Ga₇Pd₂Sc (I4/mmm) by AM05 => density of states within about 0.2 eV of the Fermi energy 0.276 states/eV per atom
CuGa₂InLa (Imm2) by PET-OMat-S (machine-learned potential) => formation enthalpy -0.49 eV/atom
N₂NbO₆Sr₄Ta (Amm2) by DFT-LDA => calculated bandgap energy 0.89 eV
Al₄As₃Ga₂P₃ (Cm) by MACE-MPA-0 (machine-learned potential) => θD from elastic constants 397.5 K
B₂Ba₂O₆Zn (R-3m) by GW (G0W0 from PBE) => calculated lowest direct bandgap 5.723 eV
CrMg₂N₃ (C2/c), on the lattice of Mg2WN3 by PBEsol+DMFT => calculated bandgap energy 0.00 eV
HfPtRhZn (I-4m2) by DFT (PBEsol) => formation enthalpy -0.87 eV/atom
RbScGaF7 (Amm2), +2.4% uniaxial strain along [001], other dimensions held by DFT (PBEsol) => calculated bandgap energy 4.65 eV
BeGeN2 (I-42d) by DFT-LDA => formation enthalpy -0.98 eV/atom
Co₂PtW (P4/mmm) by DFT-LDA (remark: doubtful: the average over energy may be far from the value at the Fermi level itself, and can even change the other way) => density of states within about 0.2 eV of the Fermi energy 0.873 states/eV per atom
Ir3NiSi2 (Ibam) by MACE-MPA-0 (machine-learned potential) => K0 202 GPa
manganese germanium nitride (R-3m) by DFT (PBEsol) (remark: not the ground state) => calculated bandgap energy 0.00 eV; vs observed: MnGeN2 (Pna21): band gap 2.5 eV (powder, diffuse reflectance)
α-arsenic(III) telluride (C2/m), +1% uniaxial strain along [001] by r²SCAN+D3(BJ) => distance from As to its farthest first-shell neighbor 2.988 Å, avg. transverse strain εT -0.196 %
VRe7 (P4/mmm) by DFT (r2SCAN) => density 19.27 g cm⁻³, ⟨dNN⟩ 2.646 Å, cell parameter a 4.331 Å, c 6.220 Å, mean distance between the rhenium site and the 8 closest atoms 2.672 Å
A15 AuV₃ (Pm-3n), +2% uniaxial strain along [110], other dimensions held by DFT (PBEsol) => calculated bandgap energy 0.00 eV; vs observed: unstrained AuV3 (A15, Pm-3n): band gap 0 eV (a metal, no gap)
moganite (silicon(IV) oxide), +3% uniaxial strain along [100] by hybrid DFT (HSE06) => calculated bandgap energy 7.66 eV; vs observed: unstrained SiO2 (amorphous, fused silica): band gap 8.9 eV
Cl₆CsHgTl (P312), +3% uniaxial strain along [11-20] by hybrid DFT (HSE06) => calculated bandgap energy 3.30 eV
AgIr₅ (P4/mmm) by DFT-LDA => density of states within about 0.2 eV of the Fermi energy 0.916 states/eV per atom
Li5CoSeO2 (P4/mmm) by MS-PBEl => formation enthalpy -1.37 eV/atom
Mo₂Se₆V (C2/m) by hybrid DFT (HSE06) => maximum site-projected spin moment 1.152 μ_B
Mg₄Mn₃S₆Se (R3m) by SevenNet-0 (machine-learned potential) (remark: without LO-TO splitting) => highest-frequency Γ mode without LO–TO splitting 332 cm^-1
IrMoNi₃Rh₃ (P-4m2) by MACE-MPA-0 (machine-learned potential) => elastic stiffness c44 132.4 GPa, Poisson's ratio from the Hill-averaged bulk and shear moduli 0.312, aggregate compressional wave velocity VP 5.735 km/s, vt (polycrystal) 2.999 km/s, θD from elastic constants 421.6 K
La4IrO7 (C2/m) by DFT (r2SCAN) => shortest center-to-vertex distance in the O coordination polyhedron 1.974 Å, distance from O to its farthest first-shell neighbor 2.533 Å
Ga₂Mn₂Se₅ (P-3m1) by rVV10 (remark: not the ground state; without LO-TO splitting) => highest-frequency Γ mode without LO–TO splitting 257 cm^-1
infinite-layer LaNiO₂ by DFT (PBEsol) => K0 169 GPa
SrOsF6 (R-3) by DFT (r2SCAN) => maximum site-projected spin moment 1.208 μ_B
Sr2HgGe (Fm-3m) by DFT (r2SCAN) (remark: doubtful) => k at 589 nm 3.510, k at 193 nm 1.827
K₃Se₄Ta (I-42m) by HSEsol => V/N 40.5 Å³ per atom
Mo₅Nb₂ (C2/m) by r²SCAN+rVV10 => formation enthalpy -0.10 eV/atom
Na2MnF6 (C2/m), on the lattice of Ag2MnF6 by DFT (PBEsol) => ⟨dNN⟩ 1.943 Å, mean distance between the sodium site and the 6 closest atoms 2.392 Å
AgSn (Cmmm) by PET-OMAD-S (machine-learned potential) => formation enthalpy 0.08 eV/atom
K₂NbO₆Ta (Fm-3m) by MACE-MPA-0 (machine-learned potential) => formation enthalpy -2.71 eV/atom